First-principles data

[DFT (LDA)] anti-CdI2-type dititanium oxide, +2% uniaxial strain along [1-100]: calculated band gap = 0.00 eV
[DFT-r2SCAN] PbZnSn4S2Te4 (Cm, no. 8) (remark: without LO-TO splitting): highest zone-center phonon frequency = 302 cm-1
[DFT-PBEsol] LiBaOH (P4/nmm): static dielectric constant = 21.2
[PET-OMat-S (machine-learned potential)] WZr2N3 (P-3m1, no. 164): shear modulus (Hill average) = 98.12 GPa, Young's modulus (Hill average) = 262.9 GPa, elastic constant C11 = 382.6 GPa, elastic constant C12 = 214.7 GPa, elastic constant C13 = 222.4 GPa, elastic constant C33 = 380.9 GPa
[DFT-r2SCAN] AlGa3As4 (Amm2, no. 38) (remark: without LO-TO splitting): highest zone-center phonon frequency = 368 cm-1
[BEEF-vdW] beta-MoSi2 (P6222), -1.2% biaxial strain in the (10-10) plane (remark: without LO-TO splitting): highest zone-center phonon frequency = 427 cm-1; vs lab value: unstrained MoSi2 (I4/mmm): highest zone-centre phonon 440 cm⁻¹ (Raman scattering)
[DFT (LDA)] Rb2AsOF5 (I4mm), +1% biaxial strain in the (110) plane, other dimensions held: calculated band gap = 3.37 eV
[mBJ] AgTlTe (Pnma): calculated band gap = 1.09 eV
[PET-OMAD-S (machine-learned potential)] Zn2BeMgTe4 (R3m, no. 160): bulk modulus = 46 GPa
[DFT-PBEsol] V2BiScO8 (I-4m2, no. 119): volume = 12.9 Å³/atom
[DFT-PBEsol] BiSr4Rb3KAs3 (I4mm, no. 107) (remark: doubtful): mean electronic relative permittivity = 6.449, long-wavelength refractive index (mean over directions) = 2.539
[PBEsol+SOC] VNbGaCrO8 (Cm, no. 8): largest spin moment on one atom = 2.725 μB, largest orbital moment on one atom, in size = 0.038 μB
[DFT (LDA)] B4As3P (P-43m, no. 215): hole mass (harmonic mean over directions) = 0.256 m_e, shear modulus (Hill average) = 141.5 GPa, Young's modulus (Hill average) = 326.0 GPa, highest zone-centre vibration of the computed cell = 762.4 cm⁻¹, energy of mixing from BP and BAs in the F-43m structure = 9.865 meV/atom, Poisson's ratio (Hill average) = 0.152
[DFT-r2SCAN] MgZnO2 (R3m), +2.4% biaxial strain in the (10-10) plane: calculated band gap = 2.06 eV; vs lab value: Mg0.5Zn0.5O (alloy): band gap 4.5 eV (film, metastable solid solution)
[DFT-PBEsol] Pd2NbZr3 (P4/mmm, no. 123): density of states within about 0.2 eV of the Fermi level = 1.102 states/eV per atom, shear modulus (Hill average) = 31.55 GPa, Young's modulus (Hill average) = 88.16 GPa, elastic constant C11 = 170.9 GPa, elastic constant C12 = 138.8 GPa, elastic constant C13 = 126.0 GPa
[DFT-PBEsol] Rb2Sb2SSe3 (P1, no. 1): static dielectric constant = 14.9
[DFT-HSE06] L12 SnPt3 (Pm-3m, no. 221): volume = 16.2 Å³/atom; vs lab value: volume 16.00 Å³/atom (diffraction)
[HSEsol] LaPdSi (I41md) (remark: without LO-TO splitting): highest zone-center phonon frequency = 320 cm-1
[DFT-r2SCAN] Al3PAs2 (Imm2, no. 44), -3% biaxial strain in the (001) plane: energy relative to the unstrained cell = 16.74 meV/atom, mean in-plane stress, positive in tension = -4.189 GPa
[SevenNet-0+D3(BJ) (machine-learned potential)] Sc2MgGeO6 (R3, no. 146): volume = 10.7 Å³/atom
[DFT-r2SCAN] In3AlSe4 (Pm-3m, no. 221): volume = 24.2 Å³/atom
[r²SCAN+SOC] Cu2Ni3La (P6/mmm, no. 191), -2.4% biaxial strain in the (0001) plane: volume = 14.0 Å³/atom
[DFT-r2SCAN] Nb2H (C222, no. 21): electron-phonon coupling constant λ = 0.539, electrons' mean free path at 300 K = 7.346 nm
[DFT-HSE06] Ba2STe (R3m, no. 160): calculated band gap = 2.46 eV
[PET-OMAD-S (machine-learned potential)] Al4AuRhY2 (Amm2, no. 38): lowest optical phonon at the zone centre (negative if imaginary) = 98.55 cm⁻¹
[MN15] Sr4TeSe3 (R-3m): calculated smallest direct gap = 4.248 eV
[DFT-PBEsol] LiFeO3 (R-3): net magnetic moment = 0.00 μB/atom
[DFT-r2SCAN] chalcopyrite magnesium silicon phosphide, at 0.5 GPa (remark: without LO-TO splitting): highest zone-center phonon frequency = 485 cm-1
[DFT-PBEsol] LiNaS (P4/nmm, no. 129): formation energy = -1.24 eV/atom
[M06-SX] Cd2Pd (P-3m1, no. 164): density of states within about 0.2 eV of the Fermi level = 0.250 states/eV per atom, mean Fermi velocity = 12.36 10⁵ m/s
[r²SCAN+D3(BJ)] CuSiO3 (Pmma), -0.5% biaxial strain in the (001) plane (remark: not the ground state): lattice constant a = 8.556 Å, lattice constant b = 2.815 Å, lattice constant c = 4.652 Å, density = 4.139 g/cm³, mean distance to the nearest neighbour = 1.682 Å, shortest distance from O to its first shell of neighbours = 1.615 Å; vs lab value: CuSiO3 (orthorhombic, CuGeO3 type, Pmma): a = 8.774, b = 2.833, c = 4.636 Å (powder, standard setting, X-ray diffraction, on the paper's own axes)
[SevenNet-l3i5 (machine-learned potential)] NbTa2N3 (Amm2, no. 38): volume = 11.0 Å³/atom